DFT results

r²SCAN predicts that a L12 Pt3Sn(111) slab (Pm-3m) (6.9 Å film) has a work function of 5.10 eV.
GGA-PBEsol gives Tl substituting for Ge in TiRuFeGe (F-43m) (1 in 8) a substitution energy of 2.81 eV.
HISS gives Cr_Mn in stannite-type CuMn2InSe4 (I-42m) (1 in 8) a theoretical gap between filled and empty levels of 2.324 eV, a net spin moment of the cell of 1 μB and a largest spin moment on one atom of 4.579 μB.
SOGGA gives Ni2AgCuAl6 (P3m1) a density of states within about 0.4 eV of the Fermi level of 0.211 states/eV per atom.
GGA-PBEsol predicts that a (101) slab of Ta5Cu4Ge4 (tantalum copper germanide) (I4/m) (3.4 Å film) has a work function of 4.36 eV.
RS-DDH gives neutral V_S (site 6 of 7) in ZrSn3S7Se (Pm) (36-atom cell) a theoretical widest gap near the Fermi level of 1.300 eV and a theoretical gap between filled and empty levels of 1.300 eV.
HSE12 predicts that Ge substituting for Si in TaMn2Si (Fm-3m) (1 in 8) has a spin polarisation near the Fermi level of -100 % and a net spin moment of the cell of 8 μB.
HSE06 gives MnAl5 intermetallic (P6_322) a density of states within about 0.4 eV of the Fermi level of 0.228 states/eV per atom.
r²SCAN predicts that neutral V_Hf in HfZrCSb (P6_3mc) (32-atom cell) has a mean outward shift of the defect site's first shell of neighbours of 0.146 Å and a largest shift of a host atom of 0.146 Å.
GGA-PBEsol predicts that a Cs2TaBr2I4(110) slab (C2/m) (6.4 Å film) has a work function of 3.75 eV.
r²SCAN gives neutral Si_Ge (next to 2 C) in Ge3Si5C6 (Cm) (42-atom cell) a density of states within about 0.4 eV of the Fermi level of 0.112 states/eV per atom.
HSE06 predicts that neutral V_Ga (site 1 of 3) in Ga3AlAs2Sb2 (P1) (32-atom cell, from the pure elements) (remark: doubtful: it includes the strain energy of another functional's geometry) has a formation energy of 3.53 eV.
WC gives In2AsSb (Pmc2_1) (remark: doubtful: it includes the strain energy of another functional's geometry) a formation energy of -0.11 eV per atom.
MACE-MPA-0 (machine-learned potential) gives neutral V_Pd (site 4 of 4) in MgPt2Pd8 intermetallic (P-1) (33-atom cell, from the pure elements) a formation energy of 1.29 eV.
GGA-PBEsol predicts that CdGaBiTe (cadmium gallium bismuth telluride) (Cm) has a bulk modulus of 41 GPa.
r²SCAN gives a neutral Mo vacancy in Nb2WMo (P4/mmm) (32-atom cell) a density of states within about 0.4 eV of the Fermi level of 0.716 states/eV per atom.
optB88-vdW gives Cs substituting for Ba in BaPtBi (P-6m2) (1 in 8) a density of states within about 0.4 eV of the Fermi level of 0.641 states/eV per atom.
r2SCAN+D3(BJ)-ATM+SOC predicts that Al_Zn (next to 4 Hf, 4 Y and 3 Zn) in Y2Hf3Zn2 intermetallic (R3m) (1 in 8) (remark: doubtful: it includes the strain energy of another functional's geometry) has a substitution energy of -0.06 eV.
GGA-PBEsol gives Zr5Pt intermetallic (Cmmm) a formation energy of -0.34 eV per atom.
BEEF-vdW gives a Mo3Ge2Si4(101) slab (I4/mmm) (9.6 Å film) a density of states within about 0.2 eV of the Fermi level of 0.449 states/eV per atom.
r²SCAN predicts that the (010) surface of MgRh3In2 (Cmmm) (20.1 Å film) has a mean distance to the nearest neighbour of 2.717 Å, a distance between the film's outermost nuclei of 18.31 Å and a shortest distance between two atoms of 2.654 Å.
PET-OMat-S (machine-learned potential) gives Zr4PdPt3In8 intermetallic (I4/mmm) a formation energy of -0.40 eV per atom.
B3LYP gives a neutral Cd interstitial in CdHg2SeTe2 (Cm) (36-atom cell) a largest spin moment on one atom of 0.000 μB.
GGA-PBEsol predicts that an UNCl(100) slab (P4/nmm) (7.6 Å film) has a surface energy of 0.99 J/m².
r2SCAN+rVV10+SOC predicts that ScSe5 (scandium selenide) (Cmcm) (remark: doubtful: it includes the strain energy of another functional's geometry) has a formation energy of -0.70 eV per atom.
LDA predicts that neutral Nb_Al (next to 6 Al and 8 Ru) in Nb2Ru7Al5 intermetallic (P2/m) (28-atom cell, from the pure elements) (remark: doubtful: it includes the strain energy of another functional's geometry) has a formation energy of 0.18 eV.
GGA-PBEsol predicts that a slab model of the (100) surface of Ba2OHI (about 12 Å thick (on the ordered crystal's own axes), with Pb for the outermost Ba) has a theoretical band gap of 2.24 eV.
optB88-vdW gives a 2D sheet of epsilon-InSe (3 layers) an electron affinity of 4.95 eV. When InSe (layered, R3m) is measured, the electron affinity is 4.45 eV (few layers).
LDA predicts that Ba2CoN2 (I4/mmm) has a magnetic moment of 0.20 μB per atom.
r²SCAN gives a (11-20) slab of Pt2AuZn7 intermetallic (P3m1) (8.5 Å film) a mean distance to the nearest neighbour of 2.541 Å, a distance between the film's outermost nuclei of 7.190 Å and a shortest distance between two atoms of 2.492 Å.
r²SCAN predicts that V3GaN (vanadium gallium nitride) (Cmcm) has a density of states within about 0.4 eV of the Fermi level of 0.705 states/eV per atom.
HSE06 predicts that a (110) slab of Mg4TiPt5 intermetallic (P4/mmm) (6.2 Å film) (remark: doubtful: it includes the strain energy of another functional's geometry) has a surface energy of 1.50 J/m².